First-principles data

Cu2ZrS3 (C2/m) by PET-OMAD-S (machine-learned potential) (remark: without LO-TO splitting) → highest zone-center phonon 353 cm-1
Hf2NbBi (P4/mmm) by PET-OMat-S (machine-learned potential) (remark: without LO-TO splitting) → highest zone-center phonon 184 cm-1
ScY2AlO6 (C2/m) by MACE-MPA-0 (machine-learned potential) (remark: without LO-TO splitting) → highest zone-center phonon 687 cm-1
PbSn2ZnTe4 (C2/m) by DFT (PBEsol) (remark: without LO-TO splitting) → highest zone-center phonon 124 cm-1
TaMo8 (I4/mmm), at 1.5 GPa by MACE-MPA-0 (machine-learned potential) (remark: without LO-TO splitting) → highest zone-center phonon 261 cm-1
L12 Ni3Sn, +0.8% uniaxial strain along [001] by r2SCAN meta-GGA (remark: without LO-TO splitting) → highest zone-center phonon 260 cm-1
2H-WS2 (P6_3/mmc) by HSE06+D3 (remark: without LO-TO splitting) → highest zone-center phonon 460 cm-1 [experiment: highest zone-centre phonon = 438.3 cm⁻¹ (powder, 300 K, infrared reflectance)]
LiK2BiF6 (R-3) by DFT (PBEsol) (remark: without LO-TO splitting) → highest zone-center phonon 455 cm-1